LDA predicts that a sheet of antimony selenide [Pnma] (number of layers: 2) has an IP of 5.11 eV. In the lab, Sb2Se3 (orthorhombic, Pbnm setting, Pnma) shows an ionisation energy of 5.13 eV ((100) face, XPS valence band edge and secondary electron cut-off).